Simulation summary

compound; symmetry; case; measured; theory; magnetic moment per atom [Bohr magnetons per atom]
Co-Ga-Sn compound CoGaSn; I4mm; -; -; PBEsol; 0.1
V3As2Se3; P-62m; -; -; LDA; 0.4
Fe-Co compound Fe2Co5; I4/mmm; -; -; r2SCAN; 2.1
Fe2CTe; Pmc21; -; -; SCAN; 0.5
V9Cr3B8 (vanadium chromium boride); P2/m; -; -; PBE; 0.0
LiCuMnO2 (lithium copper manganese oxide); Pnma; -; -; PBE+U; 1.0
Sr3ZnV2O9; P-3m1; -; -; PBE+U; 0.0
Co-Ag-Cu compound CoAgCu2; C2/m; (001) in-plane biaxial strain of +1%; -; PBE; 0.4
Li4Fe4As3Bi; P4mm; -; -; PBE; 0.1
Mn-Fe-Pd compound MnFePd6; P4/mmm; -; -; PBEsol; 1.1
Ni6GaAl; P4/mmm; -3% biaxial strain in the (001) plane; -; PBEsol; 0.1
WTiCN; P3m1; -; -; HSE06; 0.3
KCuVN2 (potassium copper vanadium nitride); P-4m2; -; -; LDA; 0.1
Ni-Au compound NiAu; C2/m; -3% (100) biaxial strain, out-of-plane dimension fixed; -; PBEsol; 0.1
CeGa3B3 (cerium gallium boride); R3m; -; -; r2SCAN; 0.2
PtNi5; Cmmm; +1% uniaxial strain along [001]; -; BLYP; 0.6
Co-Ag-Cu compound Co5Ag2Cu; P3m1; (0001) in-plane biaxial strain of -2.25%; -; LDA; 1.0
BaCaRu2O6; P4/mmm; on the lattice of BaPbRu2O6; -; PBE; 0.4
FeCo2CSn; P4/mmm; [001]–[110] shear strain: +3.38%; -; LDA; 0.0
Cu2BaGeO4; P-3m1; -; -; HSE03; 0.1
antiperovskite GaFe3C; -; FM; -; PBEsol; 0.6
Ca3MnO4 (calcium manganese oxide); C2/m; (010) in-plane biaxial strain of -0.5%; -; LDA+U; 0.6
pyrochlore Mn2Lu2O7; -; -; saturation moment per atom = 0.4727 μB (powder, 5 K, magnetization versus field); HSE03; 0.5
cubic strontium nickel molybdate; -; -; -; HSEsol; 0.2
Cu-Fe compound CuFe; R-3m; -; CuFe (alloy, Fm-3m): saturation moment per atom = 1.162 μB (0 K, saturation magnetization); revPBE; 1.2
Cr2CaSiO6; C2; -; -; PBE+U; 0.6
Fe-Co-Pd-Ni compound Fe2Co2PdNi3; Pmm2; [100]–[010] shear strain: +4.5%; -; PBE; 1.4
MnRu2Co; P3m1; -; -; PBEsol; 0.1
CoNiSn2; Pmm2; +2.4% uniaxial strain along [100]; -; rVV10; 0.1
Ruddlesden–Popper FeSr2O3F; -; -; -; r2SCAN; 0.0
La-Mn-Zn compound La7Mn2Zn; P4/mbm; -; -; PBE; 0.0
CrNbS4; Cmmm; -; -; LDA; 0.4